DFT results

Mo2HfO8 (space group P4/nnc) was studied in PBE0, where its calculated smallest direct band-gap energy Eg,dir equals 5.46 eV and its mass density equals 4.98 g/cm3.

W3TiCs2O12 (space group Cm) was studied in hybrid DFT (HSE06), where its calculated smallest direct band-gap energy Eg,dir equals 4.44 eV, its calculated band gap including spin-orbit coupling equals 4.18 eV and its mass density equals 6.45 g/cm3. When CsTi0.5W1.5O6 (alloy, Fd-3m) is measured, the band gap is 3.5 eV (diffuse reflectance).

AlLuF6 (space group R-3) was studied in hybrid DFT (HSE06), where its calculated smallest direct band-gap energy Eg,dir equals 9.80 eV.

SrSiS2 (space group P21/m) was studied in DFT (r2SCAN), where its calculated smallest direct band-gap energy Eg,dir equals 1.27 eV.

Within hybrid DFT (HSE06), FrBiF6 (space group R-3) is found to have a calculated smallest direct band-gap energy Eg,dir of 5.40 eV.

GaNaI3Br (space group P21/c) was studied in r2SCAN+rVV10, where its calculated smallest direct band-gap energy Eg,dir equals 3.16 eV.

HgBe2S3 (space group Cmc21) was studied in hybrid DFT (HSE06), where its calculated smallest direct band-gap energy Eg,dir equals 3.39 eV, its calculated band gap including spin-orbit coupling equals 3.38 eV, its mass density equals 5.03 g/cm3 and its E_compound − E_competing phases equals 36 meV per atom.

MgCs2H4 (space group C2/m) was studied in r2SCAN+rVV10, where its calculated smallest direct band-gap energy Eg,dir equals 4.04 eV.

Within hybrid DFT (HSE06), PdTaCu3Te4 (space group Cm) is found to have a calculated smallest direct band-gap energy Eg,dir of 0.59 eV.

Within hybrid DFT (HSE06), K3B2H8Cl (space group P-3m1) is found to have a calculated smallest direct band-gap energy Eg,dir of 7.28 eV.

AcCa2HF6 (space group Imm2) was studied in hybrid DFT (HSE06), where its calculated smallest direct band-gap energy Eg,dir equals 6.19 eV.

Co3YO6 (space group C2/m) was studied in DFT (r2SCAN), where its calculated smallest direct band-gap energy Eg,dir equals 1.92 eV.

CdRh2O4 (space group Fd-3m) was studied in hybrid DFT (HSE06), where its calculated smallest direct band-gap energy Eg,dir equals 2.75 eV.

Within hybrid DFT (HSE06), NH4GeH2Cl (space group P-1) is found to have a calculated smallest direct band-gap energy Eg,dir of 3.34 eV.

Within hybrid DFT (HSE06), Cu3NaTe2 (space group C2/m) is found to have a calculated smallest direct band-gap energy Eg,dir of 0.88 eV.

Within hybrid DFT (HSE06), SnCuAgS3 (space group Cc) is found to have a calculated smallest direct band-gap energy Eg,dir of 0.72 eV.